| compound | symmetry | system | method | theoretical VBM–CBM gap [eV] | lab value |
|---|---|---|---|---|---|
| Al2PAs | No. 8 | P = 6 GPa | PBE0 | 2.70 | - |
| SnGe2C3 | No. 9 | ordered Cc structure | revPBE | 1.45 | - |
| Pb3CdS4 | No. 166 | - | HSEsol | 0.98 | - |
| Ag2CuSn | P21/m | +3% biaxial strain in the (100) plane | LAK | 0.00 | - |
| Ga5SbN4As2 | No. 156 | using the Ga5AlN4As2 cell parameters | HSE | 0.00 | - |
| HfTiO4 | No. 115 | using the HfZrO4 cell parameters | PBE0 | 4.25 | HfTiO4 (orthorhombic, Pbcn): optical gap 3.42 eV (nanostructure, nanocrystalline sputtered film, allowed indirect transition, optical transmission) |
| V6AuSi | No. 200 | - | DFT-LDA | 0.00 | - |
| Cr2FeRuN | P4/mmm | at 1.5 GPa | GGA-PBE | 0.00 | - |
| MnCoOS | No. 8 | [010] axis strained uniaxially by +1% | PBE+D2 | 0.00 | - |
| SnWO5 | I4mm | - | DFT-LDA | 2.14 | - |
| WMoS4 | No. 187 | +3% biaxial strain in (0001), no Poisson relaxation | PBE0@PBE | 1.56 | unstrained WMoS4 (alloy, P63/mmc): band gap 1.4 eV (photoluminescence at ambient conditions) |
| WMoSSe3 | P3m1 | +1.5% biaxial strain in the (0001) plane | DFT-LDA | 0.38 | - |